Computed values

[PBEsol+D3(BJ)] cubic ordered Mg0.75Hg0.25Se in P-43m: calculated energy gap = 1.59 eV
[HISS] hexagonal C1 Sc3 Zn1 in P63/m: calculated energy gap = 0.00 eV
[r2SCAN+rVV10] hexagonal S2 V1 in P63mc (remark: not the ground state; doubtful): calculated energy gap = 0.00 eV
[PBEsol+DMFT] tetragonal O5 Pd2 Y2 in P42/m: calculated energy gap = 1.51 eV
[PBEsol] hexagonal Hf1 Os1 P1 in P-62m: calculated energy gap = 0.00 eV [experiment: band gap = 0 eV (a metal, no gap)]
[SCAN] orthorhombic Al2 Ga2 N3 P1 in Cmm2: calculated energy gap = 0.45 eV
[HSE06] orthorhombic ordered Mg0.75Zn0.25O in Pmmm, -3% [010] uniaxial strain: calculated energy gap = 4.85 eV
[DD-RSH-CAM] rhombohedral Ag1 Ba2 P1 in R-3m: calculated energy gap = 1.22 eV